| Crystal | Space group | System | Functional | Remark | Result | observed |
|---|---|---|---|---|---|---|
| KCuSe | P-6m2 | - | r2SCAN+rVV10 | - | total magnetic moment per atom 0.00 μ_B/atom | - |
| thallium cobalt aluminum oxide TlCo2AlO6 | C2/m | - | r2SCAN+rVV10 | - | formation energy -1.69 eV/atom | - |
| epsilon-Zn(OH)2 | - | - | r2SCAN+rVV10 | - | V/N 10.3 Å^3/atom | volume 10.66 Å³/atom (120 K, diffraction) |
| pyroxene LiGe2VO6 | - | - | r2SCAN+U | - | E_AFM − EFM at the same geometry -11.4 meV per magnetic atom; change in ferromagnetic stabilization energy per 1% increase in volume 1.86 meV per magnetic atom; (V_↑↑ − V_↑↓)/V_↑↓ 0.26 %; ferromagnetic moment size normalised to that in the antiparallel configuration 1.01; absolute change in E_AFM − EFM at ΔV/V = +1% 1.86 meV per magnetic atom; absolute volumetric strain at which the two magnetic states would have equal energy 4.7 % | - |
| lanthanum gadolinium iridium boride LaGdIr6B4 | P6/mmm | - | DFT (r2SCAN) | - | formation energy -0.71 eV/atom | - |
| copper manganese oxide Cu2MnO4 | Imma | compare: mixture | DFT (PBEsol) | - | volume V from the PBE functional revised for solids (PBEsol) 9.85 Å^3/atom; PBEsol formation energy -1.064 eV/atom; highest PBEsol on-site magnetic moment 2.28 μ_B | - |
| bismuth tungsten oxide Bi2WO6 | Aea2 | - | DFT (r2SCAN) | - | computed smallest valence-to-conduction band separation at the same k-point 2.52 eV | - |
| Cs3(OH)3·2H2O | Amm2 | - | r2SCAN+rVV10 | - | frequency of the lowest Γ-point optical mode 46 1/cm; highest Γ-point phonon frequency including LO–TO splitting 3752 1/cm | - |
| NiO2 | Pnnm | - | DFT (PBE) | - | G 101 GPa; modulus of elasticity 259 GPa | - |
| Bi2Br3F3 | P21 | no spin | DFT (PBE) | - | V/N 27.7 Å^3/atom | - |
| Rb3Sc2CrO6 | C2/m | - | DFT (r2SCAN) | the magnetic order is undecided | largest atom-resolved magnetic moment 2.50 μ_B; net magnetization 0.21 T; energy gain of the FM state over the most stable alternative spin configuration 0.0 meV per magnetic atom | - |
| CoTcO3 | R-3 | - | r2SCAN+U | - | V/N 10.8 Å^3/atom | - |